Simulation summary

boron nitride (space group P-6m2), under biaxial strain of -1% in the (0001) plane
functional: rev-vdW-DF2
computed band gap: 4.34 eV
measured: unstrained BN (P-6m2): optical gap 6.04 eV (deep-UV cryogenic micro-photoluminescence of the exciton)

cubic zinc monosulfide
functional: GW (G0W0@PBE)
computed band gap: 3.24 eV
measured: band gap 3.6 eV (sphalerite, at Γ)